First-principles data

Task: estimate the OFR2 result for Fe<sub>2</sub>ZnSn<sub>4</sub> intermetallic (R-3m) (remark: not the ground state).
Answer: net magnetic moment μ 0.6 μB/atom

Task: estimate the MS0 result for the tungsten molybdenum vanadium telluride W<sub>2</sub>MoVTe<sub>8</sub> (P3m1) ((0001) biaxial strain, ε = +1.5%).
Answer: net magnetic moment μ 0.1 μB/atom

Task: estimate the BLYP result for the tungsten manganese aluminum boride WMn<sub>2</sub>AlB<sub>4</sub> (Pmmm).
Answer: net magnetic moment μ 0.3 μB/atom

Q: What does TASK give for EuNiCu<sub>2</sub> intermetallic (R3m)?
A: The net magnetic moment μ is 1.8 μB/atom.

Q: What does BEEF-vdW give for Al<sub>2</sub>CCr<sub>4</sub>Si (P-6m2) (at 6 GPa)?
A: The net magnetic moment μ is 0.0 μB/atom.

Task: estimate the PBEsol result for TiFe6Ge4Si2 (P6/mmm) (remark: doubtful).
Answer: net magnetic moment μ 0.0 μB/atom

Task: estimate the HSE06 result for EuNi2Ga (P63/mmc).
Answer: net magnetic moment μ 1.8 μB/atom

Task: estimate the LDA result for MgMn4SeTe4 (R3m).
Answer: net magnetic moment μ 2.0 μB/atom

Task: estimate the r2SCAN+rVV10 result for the cadmium lanthanum manganese oxide CdLa<sub>2</sub>MnO<sub>6</sub> (R3) (R3-type order, 57% pairs of dissimilar atoms).
Answer: net magnetic moment μ 0.3 μB/atom

Q: What does HSE06 give for FeCoNi<sub>3</sub> intermetallic (Imm2)?
A: The net magnetic moment μ is 1.4 μB/atom.

Q: What does PBEsol give for Hf2ZrCo3 (P4/mmm) (remark: doubtful)?
A: The net magnetic moment μ is 0.2 μB/atom.

Q: What does MVS give for C<sub>5</sub>CrSi<sub>3</sub>Ta (P3m1)?
A: The net magnetic moment μ is 0.2 μB/atom.

Task: estimate the PBEsol result for tetragonal AuCrFe$_2$N (P4/mmm, no. 123).
Answer: net magnetic moment μ 1.2 μB/atom

Q: What does PBEsol give for C<sub>4</sub>CoHgN<sub>4</sub>Se<sub>4</sub> (I-4) ((001) biaxial strain, ε = +1.6%) (remark: doubtful: it relaxed to a cell whose proportions differ from the given one's by over 8%)?
A: The net magnetic moment μ is 0.2 μB/atom.

Task: estimate the HSE06+D3(BJ) result for BaVI4 (P2/m) (spins parallel).
Answer: net magnetic moment μ 0.5 μB/atom

Q: What does r2SCAN give for full-Heusler Co<sub>2</sub>FeSi ([001]–[110] shear strain: +1.8%)?
A: The net magnetic moment μ is 1.5 μB/atom.
Measurements on unstrained Co2FeSi (Fm-3m) find a saturation moment per atom of 1.482 μB (powder, 4.2 K, SQUID magnetometry).

Task: estimate the PBEsol+SOC result for Mn<sub>2</sub>CoSn intermetallic (F-43m).
Answer: net magnetic moment μ 1.9 μB/atom
Experiment gives it a saturation moment per atom of 0.745 μB (polycrystal, 5 K, SQUID).

Q: What does r2SCAN give for Co2MnGa (P4/mmm) (P4/mmm order with 67% unlike pairs)?
A: The net magnetic moment μ is 1.1 μB/atom.
When Co2MnGa (L2_1 full Heusler, Fm-3m) is measured, the saturation moment per atom is 0.975 μB (single crystal, 50 K, vibrating sample magnetometry).

Q: What does MS1 give for Co<sub>3</sub>PtCu<sub>3</sub> intermetallic (R3m)?
A: The net magnetic moment μ is 0.8 μB/atom.

Task: estimate the r2SCAN+rVV10 result for Ti<sub>2</sub>Nb<sub>3</sub>Co<sub>5</sub> intermetallic (P4/mmm) (using the Ti<sub>2</sub>Nb<sub>3</sub>Ru<sub>5</sub> cell parameters).
Answer: net magnetic moment μ 0.8 μB/atom

Task: estimate the HISS result for MnAu<sub>3</sub>Al intermetallic (P2<sub>1</sub>/m).
Answer: net magnetic moment μ 0.9 μB/atom

Q: What does PBEsol give for VPd<sub>5</sub> intermetallic (Cmmm) ((100) biaxial strain, ε = -0.8%)?
A: The net magnetic moment μ is 0.1 μB/atom.

Q: What does r2SCAN give for the iron indium germanide Fe<sub>6</sub>InGe (P4/mmm) ([110]–[001] shear strain: +3%)?
A: The net magnetic moment μ is 1.9 μB/atom.

Task: estimate the r2SCAN result for Mn3PdNi4 (I4/mmm).
Answer: net magnetic moment μ 1.7 μB/atom